Computed values

Within PBE, monoclinic zirconium dioxide ((010) in-plane biaxial strain of -1%) (remark: doubtful) is found to have a reciprocal of the direction-averaged inverse hole effective mass of 2.829 m₀.

Within rev-vdW-DF2, HfZrTiN3 (Imm2) ((001) in-plane biaxial strain of +1.5%) is found to have an electronic DOS in a window of about ±0.2 eV centered on the Fermi energy of 0.399 states/eV per atom, a ΔE vs. the undeformed cell of 7.999 meV per atom and an average in-plane stress (tensile positive) of 7.464 GPa.

TaNbCN (P3m1) was studied in PET-OMAD-S (machine-learned potential), where its average volume per atom equals 11.0 A^3/atom.

Within PBE, TiNbN2 (P4/mmm) (-1% strain applied along the [110] axis) is found to have an electronic DOS in a window of about ±0.2 eV centered on the Fermi energy of 0.448 states/eV per atom, an average electron speed at the Fermi level of 8.108 10⁵ m/s, a ΔE vs. the undeformed cell of 2.245 meV per atom and a longitudinal stress in uniaxial tension (+) or compression (−) of -6.500 GPa.

wurtzite AlN (P63mc) was studied in r2SCAN (remark: without LO-TO splitting), where its highest optical phonon frequency at Γ equals 740 cm-1. Experimentally, AlN (F-43m) has a highest zone-centre phonon of 646 cm⁻¹ (film, infrared spectroscopic ellipsometry).

ZrPtS4 (C2/m) was studied in PET-OMAD-S+D3(BJ) (machine-learned potential) (remark: without LO-TO splitting), where its highest optical phonon frequency at Γ equals 354 cm-1.

Within r2SCAN, Sc5InN6 (P2/m) is found to have a shear sound speed (polycrystalline) of 5.432 km s⁻¹ and a θ_D from elastic constants of 789.8 K.

Within PBEsol, BaCdF2Cl2 (R-3m) is found to have a calculated electronic band gap of 3.18 eV.

Within LAK, B11 ZrAg (P4/nmm) is found to have an average volume per atom of 21.4 A^3/atom. When it is measured, the volume is 19.85 Å³/atom (diffraction).

ordered In0.75Ga0.25Sb0.5As0.5 (Pmm2) was studied in PET-MAD-S 1.6 (machine-learned potential), where its heat of formation equals -0.28 eV/atom.

Within PBE, LaY2LuO6 (P3m1) is found to have a reciprocal of the direction-averaged inverse hole effective mass of 1.216 m₀.

SnMoTe4 (P3m1) was studied in rSCAN, where its electronic DOS in a window of about ±0.2 eV centered on the Fermi energy equals 0.555 states/eV per atom.

Within PBE, TaWSi2 (P4/mmm) is found to have a heat of formation of 0.28 eV/atom.

Within PBE, MnP-type nickel monosilicide is found to have an electronic DOS in a window of about ±0.2 eV centered on the Fermi energy of 0.241 states/eV per atom.

zinc metastannate (R32) was studied in PBE+D3 (remark: doubtful: it includes the strain energy of another functional's geometry), where its heat of formation equals -1.68 eV/atom.

Within PBEsol, ordered Zr0.5Ti0.5Si0.5Ge0.5 (Pmmm) (+2% strain applied along the [001] axis) is found to have an average volume per atom of 16.6 A^3/atom.